| compound | symmetry | case | method | remark | result | expt. |
|---|---|---|---|---|---|---|
| Ge₄TeS₃ | Pm3̄m | - | GGA-PBE | - | volume 22 Å³/atom | - |
| Nb₂As₃P | C2/m | - | GGA-PBE | - | mean distance from Nb to its 9 nearest neighbours 2.723 Å | - |
| MgCdInGa₃O₈ | R3m | - | GGA-PBEsol | - | transverse speed of sound in a polycrystal 3.185 km/s; elastic Debye temperature 470.0 K | - |
| PtNi₃Si₄ | Amm2 | - | r²SCAN | - | density of states within about 0.4 eV of the Fermi level 0.256 states/eV per atom | - |
| CaMgSi | Pnma | - | GGA-PBE | - | calculated band gap 0.0 eV | band gap = 0.26 eV (photoemission) |
| CoNiSi2 | Pmm2 | (110) surface, 6.5 Å film | DFT-LDA | - | net magnetic moment 0.0 μB/atom | - |
| Al₂Ga₄Se₅S | - | two-dimensional structure | GGA-PBEsol | doubtful | ionization energy 6.0 eV | - |
| Nb₃C₂I | P3̄m1 | Bᵢ[0] center, 24-site supercell | DFT-LDA | - | density of states within about 0.4 eV of the Fermi level 0.418 states/eV per atom | - |
| VTaO₄ | F222 | - | vdW-DF-cx | - | density of states within about 0.4 eV of the Fermi level 0.476 states/eV per atom; spin polarisation near the Fermi level 92.28 %; largest spin moment on one atom 1.783 μB | - |
| BiSbTe₃ | P2₁/m | two-dimensional structure, 1-layer-thick film | PBE+D3(BJ) | - | electron affinity 4.2 eV | - |
| Al₄P₃As | Pm | Al_P[0] center (site 1 of 3), 32-atom supercell, referenced to the pure elements | GGA-PBEsol | - | formation energy 4.3 eV | - |
| PdNiZn₂ | Pmmm | Fe_Pd center, on 1 of 8 sublattice sites | r²SCAN | doubtful: it includes the strain energy of another functional's geometry | substitution energy 1.6 eV | - |
| Bi₃SbS₆ | - | V_Bi[0] center (site 3 of 3) in a sheet, 30-site supercell | GGA-PBE | doubtful | ionization energy 5.5 eV | - |
| BaSrSi₄ | P3̄m1 | In_Si center (site 1 of 2), on 1 of 16 sublattice sites | r²SCAN | - | density of states within about 0.4 eV of the Fermi level 0.283 states/eV per atom | - |
| cerium monosulfide (CeS) | Fm3̄m | (110) facet, 9.9 Å thick film | GGA-PBEsol | - | density of states within about 0.2 eV of the Fermi level 3.110 states/eV per atom | - |
| PtSeTe | P3m1 | two-dimensional structure, N = 4 layers | r2SCAN+D3(BJ)-ATM | - | density of states within about 0.2 eV of the Fermi level 0.238 states/eV per atom | - |